Computed values

formula & space group & system & theory & remark & result & expt. \\
\hline
LiCuInS3 & Imm2 & at 6 GPa & DFT (PBEsol) & - & volume per atom 17.1 Å^3/atom & - \\
SnSi₁₁ & Cm & +3% biaxial strain in the (001) plane & DFT (PBEsol) & - & calculated band-gap energy 0.00 eV & - \\
NbMoN2 & P-3m1 & - & PET-OMAD-S (machine-learned potential) & - & E_form -0.81 eV per atom & - \\
HfSiO₄ & F4̄3m & - & optB86b-vdW & without LO-TO splitting & highest phonon wavenumber at q = 0 (without LO–TO splitting) 1064 cm⁻¹ & HfSiO4 (I41/amd): highest zone-centre phonon = 1018 cm⁻¹ (Raman spectroscopy) \\